- tetragonal V2O5 [I4_1]: r²SCAN+U V/N 23.9 Å³/atom; vs measured: V2O5 (Pmmn): volume 12.80 Å³/atom (292 K, diffraction)
- rhombohedral LuSmP2 [R-3m]: r2SCAN V/N 22.8 Å³/atom
- monoclinic H3O7UP [P2_1]: r²SCAN+rVV10 V/N 12.7 Å³/atom
- trigonal FeYBr [P-3m1], spin polarization neglected: r²SCAN+rVV10 V/N 22.9 Å³/atom